Crystal & Space group & System & Functional & Result & measured \\
\hline
AlBP2 & P3m1, No. 156 & +1% uniaxial deformation along [1-100] & r²SCAN & a-axis length 3.533 Å; length of lattice vector c 5.981 Å; mass per unit volume 2.578 g/cm^3; mean nearest-neighbour distance 2.089 Å; minimum first-shell coordination distance d_min of Al 2.263 Å; maximum first-shell Al–neighbour separation r_max 2.374 Å & - \\
ordered LiCl0.5I0.5 & I-42d, No. 122 & under biaxial strain of +3% in the (001) plane & r²SCAN & a-axis length 6.119 Å; length of lattice vector c 11.37 Å; mass per unit volume 2.750 g/cm^3; mean nearest-neighbour distance 2.507 Å; minimum first-shell coordination distance d_min of Li 2.412 Å; maximum first-shell Li–neighbour separation r_max 2.412 Å & - \\
CCl2F2 & Fdd2 & at 6 GPa & r2SCAN+D3(BJ) & a-axis length 9.187 Å; b 13.36 Å; length of lattice vector c 4.856 Å; mass per unit volume 2.695 g/cm^3; mean nearest-neighbour distance 1.496 Å; minimum first-shell coordination distance d_min of F 1.334 Å & CCl2F2 (Fdd2): a = 10.168, b = 14.964, c = 5.1 Å (1.5 K, powder neutron diffraction, on the paper's own axes) \\
NaAg4Br5 & I4/mmm, No. 139 & under biaxial strain of +1.6% in the (001) plane & HSE06 & a-axis length 4.209 Å; length of lattice vector c 28.80 Å; mass per unit volume 5.558 g/cm^3; mean nearest-neighbour distance 2.864 Å; minimum first-shell coordination distance d_min of Ag 2.843 Å; maximum first-shell Ag–neighbour separation r_max 2.977 Å & - \\
Y2O & Fddd & - & r²SCAN & a-axis length 6.715 Å; b 6.720 Å; length of lattice vector c 10.72 Å; mass per unit volume 5.323 g/cm^3; mean nearest-neighbour distance 2.383 Å; Y–neighbour distance averaged over the 3 closest atoms 2.418 Å & - \\
ordered Si0.75Ge0.25TeI & P1, No. 1 & under biaxial strain of -2.25% in the (010) plane & r2SCAN+D3(BJ) & a-axis length 7.624 Å; b 7.897 Å; length of lattice vector c 7.859 Å; mass per unit volume 4.701 g/cm^3; mean nearest-neighbour distance 2.445 Å; minimum first-shell coordination distance d_min of I 2.430 Å & - \\
K2FeGeTe4 & I-42m, No. 121 & +1% uniaxial deformation along [001] & r²SCAN & a-axis length 8.577 Å; length of lattice vector c 7.192 Å; mass per unit volume 4.501 g/cm^3; mean nearest-neighbour distance 2.882 Å; minimum first-shell coordination distance d_min of Ge 2.659 Å; maximum first-shell Ge–neighbour separation r_max 2.659 Å & - \\
InSn2Te3 & C2/m & - & r²SCAN & a-axis length 7.715 Å; b 4.453 Å; length of lattice vector c 11.01 Å; mass per unit volume 6.453 g/cm^3; mean nearest-neighbour distance 3.152 Å; In–neighbour distance averaged over the 6 closest atoms 3.153 Å & - \\
ordered SrCd2Al0.5In0.5Si & C2, No. 5 & at 1.5 gigapascals & r²SCAN & a-axis length 6.293 Å; b 11.78 Å; length of lattice vector c 6.279 Å; mass per unit volume 5.875 g/cm^3; mean nearest-neighbour distance 2.788 Å; minimum first-shell coordination distance d_min of In 2.813 Å & - \\
TiIr2 & Cmmm, No. 65 & - & r²SCAN & a-axis length 3.867 Å; b 11.89 Å; length of lattice vector c 3.788 Å; mass per unit volume 16.49 g/cm^3; mean nearest-neighbour distance 2.674 Å & - \\
Sn3Ge3Si2 & R3m & - & r²SCAN & a-axis length 4.193 Å; length of lattice vector c 41.77 Å; mass per unit volume 4.936 g/cm^3; mean nearest-neighbour distance 2.553 Å & - \\
copper germanide (Cu3Ge) & Pm-3m, No. 221 & - & r²SCAN & a-axis length 3.672 Å; mass per unit volume 8.832 g/cm^3; mean nearest-neighbour distance 2.596 Å & - \\
SrNiTeO6 & P312, No. 149 & under biaxial strain of +2.4% in the (0001) plane & r²SCAN & a-axis length 5.132 Å; length of lattice vector c 5.339 Å; mass per unit volume 5.044 g/cm^3; mean nearest-neighbour distance 1.972 Å; minimum first-shell coordination distance d_min of Sr 2.535 Å; maximum first-shell Sr–neighbour separation r_max 2.535 Å & - \\
rutile-type ruthenium(IV) oxide & - & under biaxial strain of +2% in the (110) plane & r²SCAN & a-axis length 4.504 Å; length of lattice vector c 3.170 Å; mass per unit volume 6.877 g/cm^3; mean nearest-neighbour distance 1.951 Å; minimum first-shell coordination distance d_min of O 1.926 Å; maximum first-shell O–neighbour separation r_max 2.022 Å & unstrained RuO2 (P42/mnm): a = 4.49, c = 3.106 Å; unstrained RuO2 (rutile, P42/mnm): density 6.97 g/cm³ \\
ZrSn2S5Se & P3m1, No. 156 & - & r2SCAN+D3(BJ) & a-axis length 3.690 Å; length of lattice vector c 17.88 Å; mass per unit volume 4.473 g/cm^3; mean nearest-neighbour distance 2.585 Å; minimum first-shell coordination distance d_min of Se 2.670 Å; maximum first-shell Se–neighbour separation r_max 2.670 Å & - \\
monoclinic fergusonite lutetium niobate & - & +2.4% uniaxial deformation along [100] & r²SCAN & a-axis length 7.183 Å; b 10.81 Å; length of lattice vector c 5.102 Å; mass per unit volume 7.714 g/cm^3; mean nearest-neighbour distance 1.944 Å; minimum first-shell coordination distance d_min of Lu 2.286 Å & LuNbO4 (C2/c): a = 6.981, b = 10.827, c = 5.041 Å (single crystal, single-crystal X-ray diffraction, on the paper's own axes) \\
BaTiNb2O8 & P-3m1, No. 164 & +3% uniaxial deformation along [11-20] & r²SCAN & a-axis length 5.746 Å; length of lattice vector c 7.020 Å; mass per unit volume 4.036 g/cm^3; mean nearest-neighbour distance 1.922 Å; minimum first-shell coordination distance d_min of Ti 1.939 Å; maximum first-shell Ti–neighbour separation r_max 1.957 Å & - \\
RbLi2SbBr6 & R-3, No. 148 & under biaxial strain of +1.6% in the (0001) plane & HSE06 & a-axis length 7.073 Å; length of lattice vector c 24.70 Å; mass per unit volume 3.261 g/cm^3; mean nearest-neighbour distance 2.818 Å; minimum first-shell coordination distance d_min of Li 2.733 Å; maximum first-shell Li–neighbour separation r_max 2.877 Å & - \\
Y3Sc2InN6 & Cmmm, No. 65 & - & HSE06 & a-axis length 4.735 Å; b 14.23 Å; length of lattice vector c 4.709 Å; mass per unit volume 5.813 g/cm^3; mean nearest-neighbour distance 2.315 Å & - \\
silver zinc phosphate (AgZnPO4) & I-4, No. 82 & - & HSE06 & a-axis length 5.158 Å; length of lattice vector c 7.609 Å; mass per unit volume 4.401 g/cm^3; mean nearest-neighbour distance 1.723 Å & - \\
RbCu2VS4 & Ama2, No. 40 & - & HSE06 & a-axis length 7.527 Å; b 18.60 Å; length of lattice vector c 5.442 Å; mass per unit volume 3.415 g/cm^3; mean nearest-neighbour distance 2.354 Å; minimum first-shell coordination distance d_min of Rb 3.446 Å & a = 7.382, b = 18.187, c = 5.413 Å (293 K, diffraction, on the paper's own axes) \\
NaCaAt3 & P63/mmc, No. 194 & at 3 gigapascals & r²SCAN & a-axis length 8.161 Å; length of lattice vector c 7.047 Å; mass per unit volume 5.662 g/cm^3; mean nearest-neighbour distance 3.291 Å & - \\
ScNi4Zn & F-43m, No. 216 & - & r²SCAN & a-axis length 6.686 Å; mass per unit volume 7.669 g/cm^3; mean nearest-neighbour distance 2.489 Å & - \\
ordered K0.5Na0.5TaO3 & Fm-3m, No. 225 & - & HSE06 & a-axis length 7.930 Å; mass per unit volume 6.926 g/cm^3; mean nearest-neighbour distance 2.147 Å; minimum first-shell coordination distance d_min of Ta 1.982 Å; maximum first-shell Ta–neighbour separation r_max 1.982 Å & - \\